First-principles data

Task: estimate the optB88-vdW result for RbKAuAs [P2$_1$/m, #11].
Answer: formation energy per atom -0.56 eV per atom

In the lab, BN (F-43m) shows a volume of 5.91 Å³/atom (diffraction).
Q: What does SevenNet-l3i5 (machine-learned potential) give for BN [F$\bar{4}$3m, #216]?
A: The atomic volume is 5.9 Å^3/atom.

Task: estimate the HSE06 result for HgTe [P3$_2$21, #154] ([11$\bar{2}$0], [0001] shear strain component = +1.2%).
Answer: min. optical phonon freq. at Γ (imag. as negative) 16.26 cm⁻¹

Task: estimate the PBEsol result for Ti8Mo2NiPt [I4/mmm].
Answer: unit-cell edge length a 4.412 Å, c 18.82 Å, mass density 7.510 g cm⁻³, mean nearest-neighbor separation 2.668 Å, shortest Ti–neighbor distance in the first coordination shell 2.666 Å and maximum distance from Ti to its first-shell neighbors 3.209 Å